Computed values

GGA-PBEsol run on HfTi3N4 (R-3m), Zr substituting for Ti (site 2 of 2), 1 in 12 finished: energy of substitution = 0.2 eV
GGA-PBE run on Nb₂CS₂, two-dimensional structure (remark: doubtful) finished: DOS within ~0.4 eV of EF = 0.269 states/eV per atom
HSE06@PBE run on Ga3P2As (Imm2), (010) surface, 5.8 Å film finished: conduction band minimum below the vacuum level = 4.8 eV
vdW-DF2 run on epsilon-indium monoselenide, two-dimensional structure, 1-layer-thick film finished: conduction band minimum below the vacuum level = 4.5 eV [expt.: InSe (layered, R3m): electron affinity = 4.45 eV (few layers)]
BLYP run on rock-salt scandium monocarbide finished: DOS within ~0.2 eV of EF = 0.710 states/eV per atom, avg. Fermi velocity vF = 5.673 10⁵ m/s
GGA-PBEsol run on CaCdZnSb₂ (P3m1) finished: E_f = -0.4 eV atom⁻¹
PET-OMAD-S (machine-learned potential) run on RhPt (R3̄m) finished: V/N = 14 Å³/atom
r²SCAN run on K₆MgO₄ (P6₃mc), neutral K-on-Mg antisite (KMg), cell size N_atoms = 44 finished: average displacement of first-nearest-neighbor atoms away from the defect site = 0.386 Å, displacement d_max of the most displaced host atom = 0.386 Å
rev-vdW-DF2 run on TiAsCl (P3m1), two-dimensional structure, 1-layer-thick film (remark: doubtful) finished: valence band maximum below the vacuum level = 5.3 eV
GGA-PBEsol run on Zn₄SnSiO₈ (F4̄3m) finished: ν (Hill average) = 0.376, aggregate compressional wave velocity VP = 6.314 km/s, speed of sound (shear waves, polycrystal) = 2.811 km/s, elastic Debye temperature θD = 429.5 K
PET-OMAD-S (machine-learned potential) run on Ge3SSeTe (Cm) finished: isotropic shear modulus μ (Hill approximation) = 25.67 GPa, E_VRH = 64.02 GPa
r²SCAN run on FeCoNi (P3m1), neutral Ni-on-Fe antisite (NiFe), 27-atom cell, chemical potentials of the pure elements (remark: doubtful: it includes the strain energy of another functional's geometry) finished: formation energy = -0.2 eV
HSEsol run on Sc₃AlIn₂N₆ (Pmm2) finished: calculated energy gap = 2.2 eV
DFT-LDA run on Ga₂Al₂SiO₈(001) slab (C2/m), 22.3-Å-thick slab finished: conduction band minimum below the vacuum level = 5.3 eV
GGA-PBE run on α′-gallium(III) sulfide(010) slab (Cc), 13.1-Å-thick slab finished: valence band maximum below the vacuum level = 6.2 eV
GGA-PBEsol run on Pd₃Ag(100) slab (I4/mmm), 7.8-Å-thick slab (remark: doubtful) finished: DOS within ~0.2 eV of EF = 1.247 states/eV per atom
rSCAN run on Si₃C₂Sn (Cm) (remark: doubtful: it includes the strain energy of another functional's geometry) finished: E_f = 0.6 eV atom⁻¹
PBE0@PBE run on hafnia(100) slab (P4₂/nmc), 7.2-Å-thick slab finished: conduction band minimum below the vacuum level = 1.2 eV [expt.: HfO2 (phase not stated): electron affinity = 2.7 eV]
revPBE run on α-gallium(III) oxide(0001) slab, 9.0-Å-thick slab finished: calculated min. direct gap = 3.048 eV [expt.: bulk Ga2O3 (α (corundum), R-3c): smallest direct gap = 5.3 eV]
GGA-PBE run on Ta2O5, (010) film, about 13 Å thick, with Se for the outermost O finished: DOS within ~0.2 eV of EF = 0.390 states/eV per atom
PET-MAD-S 1.6+D3(BJ) (machine-learned potential) run on InAl₄GaAs₆ (P3m1) finished: second-order elastic constant C44 = 29.68 GPa, highest Γ-point phonon frequency of the simulation cell = 392.0 1/cm, formation energy referenced to the P3m1 phases of InGa₅As₆ and InAl₅As₆ = 0.375 meV atom⁻¹
GGA-PBEsol run on rock-salt TaC (Fm-3m), neutral Ta vacancy, 32-atom cell, C-rich finished: formation energy = 3.2 eV
PET-OMAD-S (machine-learned potential) run on GaAlAsSb (P3m1) finished: E_f = -0.2 eV atom⁻¹
PET-MAD-S 1.6+D3(BJ) (machine-learned potential) run on Al₄As₃Sb (R3m) finished: isotropic shear modulus μ (Hill approximation) = 35.97 GPa, E_VRH = 91.09 GPa, second-order elastic constant C11 = 118.0 GPa, second-order elastic constant C12 = 41.08 GPa, second-order elastic constant C13 = 33.36 GPa, second-order elastic constant C33 = 132.8 GPa
MACE-MPA-0 (machine-learned potential) run on lautite (CuAsS) (Pnma), (010) facet, 3.8-Å-thick slab finished: specific surface energy = 0.3 J/m^2
rev-vdW-DF2 run on Sn₂PtS₄Se₂ (P3̄m1), Br incorporated on the S sublattice (BrS) (next to 3 Sn), 1 in every 16 substituted (remark: doubtful) finished: calculated maximum bandgap in the neighbourhood of the Fermi energy = 0.206 eV
DFT-LDA run on Ba₂ScNbO₆ (P4/mmm) finished: V/N = 13 Å³/atom
GGA-PBE run on In₂PAs(112̄0) slab (P3m1), 8.6-Å-thick slab finished: mean nearest-neighbor separation = 2.572 Å, film thickness measured between the outermost atomic centers = 7.093 Å, shortest interatomic distance = 2.522 Å
GGA-PBE run on γ-molybdenum monocarbide(112̄0) slab, 8.7-Å-thick slab finished: WF = 4.3 eV [expt.: MoC (phase not stated): work function = 3.8 eV]
GGA-PBE run on tungsten sulfoselenide (C2/m) (remark: doubtful: it includes the strain energy of another functional's geometry) finished: E_f = -0.7 eV atom⁻¹
revPBE run on TiNiSi₂(100) slab (Pmn2₁), 3.8-Å-thick slab finished: WF = 4.4 eV
GGA-PBEsol run on B₃SbAs₂(010) slab (Imm2), 15.7-Å-thick slab finished: specific surface energy = 1.7 J/m^2